La4Zr4BiPb3 intermetallic in I4mm / DFT-PBEsol / volume per atom: 28.6 A^3/atom
V5Ni intermetallic in Cmmm / DFT-HSE06 / volume per atom: 12.5 A^3/atom
Ga5N3As2 in R3m, ε_biax = -2% in the (10-10) plane / CHGNet 0.3.0 (machine-learned potential) / volume per atom: 15.3 A^3/atom
CaNiCuSi2 (calcium nickel copper silicide) in I-4m2 / DFT (LDA) / volume per atom: 14.9 A^3/atom
Ta2NbVN4 (tantalum niobium vanadium nitride) in Pmm2 / PET-OMat-S (machine-learned potential) / volume per atom: 10.5 A^3/atom
InAl4BAs6 in P3m1 / SevenNet-0 (machine-learned potential) / volume per atom: 22.8 A^3/atom
Ti3Co2Ga3 intermetallic in P-62m / BEEF-vdW / volume per atom: 14.6 A^3/atom
AlAgCu4 intermetallic in F-43m / DFT-PBEsol / volume per atom: 13.0 A^3/atom
ZrTe in P4/nmm / HSE06+D3(BJ) / volume per atom: 22.6 A^3/atom; vs measured: ZrTe (P-6m2): volume 23.68 Å³/atom (diffraction)
Pd6Au2CdAg3 intermetallic in I4mm / DFT-PBEsol / volume per atom: 15.7 A^3/atom
CaRh2O6 (calcium rhodium oxide) in P-31m / MACE-MPA-0 (machine-learned potential) / volume per atom: 13.2 A^3/atom
NiAs-type MgTe in P63/mmc, ε_biax = +3% in the (11-20) plane / DFT-r2SCAN / volume per atom: 27.4 A^3/atom; vs measured: unstrained MgTe (P63mc): volume 32.42 Å³/atom (diffraction)
ordered Sc0.25Ga0.5Al0.25N in P3m1, ε_biax = -1.5% in the (0001) plane / DFT-PBEsol / volume per atom: 11.6 A^3/atom
Ag2As (silver arsenide) in P4/nmm / PET-OMat-S (machine-learned potential) / volume per atom: 19.2 A^3/atom
HgCl in I4/mmm / PBEsol+D3(BJ) / volume per atom: 25.2 A^3/atom; vs measured: volume 27.35 Å³/atom (diffraction)
KLaO2 (potassium lanthanum oxide) in R-3m, at 5 GPa / DFT-PBEsol / volume per atom: 17.1 A^3/atom; vs measured: KLaO2 (R-3m) at ambient pressure: volume 18.49 Å³/atom (diffraction)